Calculated properties

Q: What does DFT-HSE06 give for Cd2Zn3Te5 [I-4m2]?
A: The calculated band gap is 1.80 eV.
When Cd0.4Zn0.6Te (alloy, zinc blende, F-43m) is measured, the optical gap is 1.7 eV (film, direct; thermally evaporated, annealed at 400 C in Ar, UV-VIS-NIR spectroscopy).

Task: estimate the DFT-HSE06 result for Ag₃Fe₃O₄ [R-3m] (remark: not the ground state).
Answer: calculated band gap 0.00 eV

Task: estimate the DFT (LDA) result for MnFeAl2 [P4/mmm] (+2% biaxial strain in the (100) plane).
Answer: calculated band gap 0.00 eV

Task: estimate the DFT-HSE06 result for Ir2CuZn [P4mm].
Answer: calculated band gap 0.00 eV

Q: What does HSE12s give for GeSi₅ [Imm2] (at 6 GPa)?
A: The calculated band gap is 0.97 eV.

Q: What does HSE06+D3(BJ) give for Mo₃NbS₄Se₂Te₂ [P3m1]?
A: The calculated band gap is 0.00 eV.

Task: estimate the MN12-SX result for rock-salt PbSe [Fm-3m] (+1.8% shear strain between [001] and [110]).
Answer: calculated band gap 1.01 eV
Experiment gives unstrained PbSe (NaCl type, Fm-3m) a band gap of 0.26 eV (at L).

Task: estimate the DFT-PBEsol result for Al₂SrO₄ [Pnma].
Answer: calculated band gap 4.51 eV
Experiment gives Al2SrO4 (P21) a band gap of 6.5 eV.

Task: estimate the DD-r²SCANH result for Mg₂SrO₃ [Immm].
Answer: calculated band gap 6.63 eV

Task: estimate the evGW0@r²SCAN result for SnZrO₄ [I4₁md].
Answer: calculated band gap 4.35 eV

Q: What does DFT-HSE06 give for InSc₄B₂S [P-6m2]?
A: The calculated band gap is 0.00 eV.

Q: What does HLE17 give for Zn₂GeTe₄ [I-42m]?
A: The calculated band gap is 1.04 eV.

Q: What does HISS give for Ag3PS4 [Pmn21] (+1% biaxial strain in the (100) plane, other dimensions held)?
A: The calculated band gap is 2.73 eV.
Experiment gives unstrained Ag3PS4 (Pmn21) an optical gap of 2.43 eV (at room temperature, by diffuse reflectance).

Task: estimate the DFT-r2SCAN result for Zr₃LuN₄ [Cmmm].
Answer: calculated band gap 0.00 eV

Q: What does DFT-HSE06 give for SnPbIn₂Rb₂ [P4mm] (+3.6% shear strain between [001] and [110])?
A: The calculated band gap is 0.00 eV.

Q: What does HISS give for TiSi₃O₈ [P-4]?
A: The calculated band gap is 7.25 eV.

Task: estimate the DFT-HSE06 result for LiInS2 [P-4m2].
Answer: calculated band gap 3.00 eV
In experiments on LiInS2 (Pna21), the band gap is 3.54 eV (single crystal).

Task: estimate the vdW-DF result for AuNaF₂ [P6₃/mmc].
Answer: calculated band gap 0.41 eV

Task: estimate the DFT-PBEsol result for AuPdIn [C2/m].
Answer: calculated band gap 0.00 eV

Q: What does DFT-PBEsol give for NbCuO₃ [C2/m] (+0.8% biaxial strain in the (001) plane)?
A: The calculated band gap is 1.05 eV.
Experimentally, unstrained NbCuO3 (C2/m) has a band gap of 2.0 eV.

Q: What does DFT-HSE06 give for In₂SbS [P4/mmm]?
A: The calculated band gap is 0.00 eV.

Task: estimate the DFT-HSE06 result for ordered In₀.₅Al₀.₅As₀.₂₅Sb₀.₇₅ [P-4m2].
Answer: calculated band gap 0.86 eV

Q: What does DFT-HSE06 give for Al₃Ir₃TiHf₂Mg₃ [Imm2]?
A: The calculated band gap is 1.54 eV.

Task: estimate the HISS+SOC result for ordered CuGa₀.₅Al₀.₅Te₂ [I-42m] (on the lattice of Cu2InAlTe4).
Answer: calculated band gap 0.98 eV
In the lab, CuGa0.5Al0.5Te2 (alloy, I-42d) shows a band gap of 1.42 eV (nanostructure).

Task: estimate the evGW0@r²SCAN result for NaGeSb [P6₃mc] (+2% biaxial strain in the (0001) plane, other dimensions held).
Answer: calculated band gap 0.37 eV

Q: What does RS-DDH give for GdGa3O6 [R3] (+1.2% uniaxial strain along [0001])?
A: The calculated band gap is 4.87 eV.

Q: What does DFT-HSE06 give for AlZn₃Ba [I4mm]?
A: The calculated band gap is 0.00 eV.

Q: What does evGW@r²SCAN give for SiBr₃ [R-3] (at 3 GPa) (remark: doubtful: the step to a band edge, which was taken from another method's bands, may not hold here)?
A: The calculated band gap is 6.67 eV.

Q: What does GW (G0W0 from HSE06) give for Mg₂BaAsSb [P3m1]?
A: The calculated band gap is 1.71 eV.

Q: What does DFT-PBEsol give for Sr₃P₂ [P-3m1]?
A: The calculated band gap is 0.55 eV.

Task: estimate the DFT-r2SCAN result for MAX-phase GaTa₂C (+1.2% biaxial strain in the (0001) plane).
Answer: calculated band gap 0.00 eV

Task: estimate the GW (G0W0 from r²SCAN) result for GaKSSe [C2/m].
Answer: calculated band gap 2.73 eV